Simulation summary

Q: What does PBEsol give for a thin film exposing the (110) face of Ti5Ru3 (approximately 9 Å thick, with Fe on the outermost Ru sites)?
A: The avg. NN distance rNN is 2.444 Å, the geometric thickness (center to center of the outermost atoms) is 6.353 Å and the nearest-neighbor distance between a substituted site and the rest of the film is 2.390 Å.

Task: estimate the HSE06 result for the CaTiF6(100) surface in C2/m (12.3 Å thick layer).
Answer: theoretical Eg 6.8 eV

Task: estimate the v2-sregTM result for the (100) surface of BaGa2Si2 in Cmcm (8.5 Å film).
Answer: work function Φ 3.3 eV

Task: estimate the r2SCAN result for NbMo2Pt2Si6 in Cm.
Answer: bulk elastic modulus 193 GPa

Task: estimate the OFR2 result for a neutral vacant Hf site (site 3 of 3) in Hf3TaNb3C7 in Cm (42-atom cell, chemical potentials of the pure elements) (remark: doubtful: it includes the strain energy of another functional's geometry).
Answer: formation enthalpy 6.5 eV

Q: What does r²SCAN+rVV10 give for the (010) surface of Sc5ZrRh6 in Cmmm (6.7 Å film)?
A: The mean density of states in a window of roughly ±0.2 eV centred on EF is 0.650 states/eV per atom.

Q: What does PET-OMAD-S (machine-learned potential) give for substitutional In on the Sb site in Zr6VSb2 in P31m (1 of 6 replaced)?
A: The energy of substitution is 1.4 eV.

Q: What does r2SCAN give for Ti5GeSb2 in I4/mcm?
A: The mean density of states in a window of roughly ±0.4 eV centred on EF is 0.800 states/eV per atom.

Task: estimate the HISS result for the Pd2Ni(010) surface in Immm (9.2 Å thick layer).
Answer: theoretical Eg 0.0 eV

Experimentally, Al4CO4 (Cmc21) has a formation enthalpy of -2303 kJ/mol (powder, 298.15 K, vapour pressure measurements).
Task: estimate the PBEsol result for Al4CO4 in Cmc21.
Answer: E_form -2.3 eV per atom

Task: estimate the PET-MAD-S 1.6 (machine-learned potential) result for Ag substituting for Mg (next to 9 In and 3 Mg) in Mg4In3 in P63/m (1 in 16).
Answer: energy of substitution 0.2 eV

Task: estimate the r2SCAN result for the VSn2(11-20) surface in P6422 (11.3 Å thick layer).
Answer: net magnetic moment μ 0.7 μB per atom

Task: estimate the PBEsol result for a neutral native C interstitial in Nb3TiC2Ge2 in P3m1 (32-atom cell, chemical potentials of the pure elements).
Answer: formation enthalpy 1.4 eV

Q: What does EV93 give for a neutral vacant I site (site 1 of 2) in KNa2YI6 in R3 (cell size N_atoms = 30)?
A: The total spin moment per cell is 1.001 Bohr magnetons and the largest local spin magnetic moment μ_spin is 0.296 Bohr magnetons.

Q: What does PBEsol give for Ga4Se3Te3 in Cm?
A: The effective mass of electrons is 0.14 m0.

Task: estimate the PBEsol result for substitutional Zn on the Ga site (5-fold site) in LaIrPtGa2 in Cmme (1 of 12 replaced).
Answer: energy of substitution 0.9 eV

Q: What does PBEsol give for Sc2Pd2Sn in P4/mbm?
A: The bulk elastic modulus is 114 GPa.

Task: estimate the HSE06 result for Li5Sc3 in Cmmm.
Answer: Debye temperature from elastic constants 303.4 K

Task: estimate the r2SCAN result for substitutional Pb on the Na site in Na2Ti6O13 in C2/m (1 of 4 replaced) (remark: doubtful).
Answer: total spin moment per cell 1 Bohr magnetons

Q: What does EV93 give for the GaAl2N3(10-10) surface in P31m (4.7 Å thick layer)?
A: The electron affinity (EA) is 3.0 eV.

Task: estimate the PET-MAD-S 1.6 (machine-learned potential) result for Hg3STe2 in Imm2.
Answer: bulk elastic modulus 43 GPa

Q: What does PBEsol give for the (10-11) surface of Co2Pd3 in R-3m (6.9 Å film)?
A: The surface energy γ is 2.1 J/m^2.

Task: estimate the PET-OMAD-S (machine-learned potential) result for Al substituting for Cu in chalcopyrite CuGaS2 in I-42d (1 in 10).
Answer: energy of substitution 0.6 eV

Q: What does PBEsol give for a neutral vacant Fr site in Fr2AgInCl6 in Fm-3m (cell size N_atoms = 40) (remark: doubtful)?
A: The total spin moment per cell is 1 Bohr magnetons.

Q: What does PET-OMat-S (machine-learned potential) give for a neutral vacant Sn site (next to 6 Sn and 6 Ti) in TiNbCSn in P-6m2 (32-atom cell, chemical potentials of the pure elements)?
A: The formation enthalpy is 1.7 eV.

Task: estimate the HSE06 result for the CsAlSe2(001) surface in C2/c (16.6 Å thick layer).
Answer: theoretical direct band gap 3.528 eV

Task: estimate the PBEsol result for a neutral Sn vacancy in a sheet of Sn3S4Se2 (36-atom cell).
Answer: theoretical largest eigenvalue gap in the neighborhood of the Fermi level 0.712 eV and theoretical occupied-unoccupied gap 0.712 eV

Q: What does PBEsol give for a neutral vacant In site (next to 2 N) in In3NPAs in Cm (cell size N_atoms = 36) (remark: doubtful: the result may have an error that comes from the set-up or the analysis)?
A: The mean outward relaxation of the nearest neighbours around the defect is 0.680 Å.

Task: estimate the r2SCAN result for a neutral Pd-on-Zr antisite in Zr3Co2PdAl3 in P31m (27-atom cell).
Answer: mean outward relaxation of the nearest neighbours around the defect -0.075 Å and maximum host-atom displacement 0.508 Å

Q: What does SevenNet-0 (machine-learned potential) give for V3Cr2 in I4/mmm?
A: The elastic constant C11 is 285.6 GPa, the elastic constant C12 is 164.6 GPa, the elastic constant C13 is 177.1 GPa, the elastic constant C33 is 289.1 GPa and the elastic constant C44 is -54.88 GPa.

Task: estimate the MS1 result for substitutional Pb on the Sc site in ReO3-type ScF3 (1 of 8 replaced).
Answer: total spin moment per cell 1 Bohr magnetons and largest local spin magnetic moment μ_spin 0.419 Bohr magnetons

Task: estimate the PBEsol result for a (0001) film of Mg2CuAl (about 13 Å thick (on the ordered crystal's own axes)).
Answer: work function Φ 2.9 eV